| Formula | Space group | System | Theory | Cell volume per atom [A^3/atom] | lab value |
|---|---|---|---|---|---|
| Hf2O5Zn | Cmc21 | - | r2SCAN meta-GGA | 11.5 | - |
| Zn3Mn5O8 | I-43m | - | r²SCANh | 12.5 | - |
| N4Y5 | P-1 | - | r2SCAN meta-GGA | 16.6 | - |
| InRhSb2 | Cmce | - | r²SCAN+rVV10 | 21.9 | - |
| SnAsTe | P-3m1 | - | r²SCAN+rVV10 | 28.6 | - |
| MgSe3Zr | Imma | - | r²SCAN+rVV10 | 25.4 | - |
| Al2Ge2O7 | C2/c | - | r2SCAN meta-GGA | 11.5 | volume 11.39 Å³/atom (diffraction) |
| Ag4As3Zr | Cm | - | r²SCAN+rVV10 | 18.8 | - |
| Cu3Mo2O9 | P-1 | - | r²SCAN+U | 13.4 | Cu3Mo2O9 (Pna21): volume 13.74 Å³/atom (diffraction) |
| As4BaGe2Rh2 | I4/mcm | - | r2SCAN meta-GGA | 20.0 | - |
| BaMo2Te4 | P-1 | - | r2SCAN meta-GGA | 29.4 | - |
| TaNiGa | Cmcm | no spin | r2SCAN meta-GGA | 13.7 | - |